Compound; Space group; Theory; Atomic volume [Å3/atom]; expt.
BaSiN2; I-42d; SCAN+rVV10; 14.3; BaSiN2 (Cmce): volume = 15.09 Å³/atom (150 K, diffraction)
V₄Cd₅O₁₂; No. 15; PBEsol; 12.2; -